{"compound": "NaNbO3", "space_group": "P4mm", "method": "LDA", "V/N [Å³/atom]": 11.9, "measured": "NaNbO3 (Pbcm): volume 11.88 Å³/atom (diffraction)"}
{"compound": "CrO", "space_group": "#131", "method": "SevenNet-0 (machine-learned potential)", "remark": "not the ground state", "V/N [Å³/atom]": 12.5}